{"formula": "SrCaW2O8", "sg": "I-4", "xc": "DFT-r2SCAN", "volume [Å^3/atom]": 13.8}
{"formula": "ordered Sn0.1Ge0.3Si0.6", "sg": "Imm2, No. 44", "xc": "DFT-r2SCAN", "volume [Å^3/atom]": 22.1}
{"formula": "lead tin oxide (PbSnO3)", "sg": "R-3, No. 148", "xc": "DFT-PBEsol", "volume [Å^3/atom]": 16.5, "observed": "PbSnO3 (Fd-3m): volume 15.39 Å³/atom (diffraction)"}
{"formula": "Zn2SiO4 phase II", "xc": "CAM-B3LYP+SOC", "volume [Å^3/atom]": 11.4, "observed": "Zn2SiO4 (R-3): volume 12.52 Å³/atom (diffraction)"}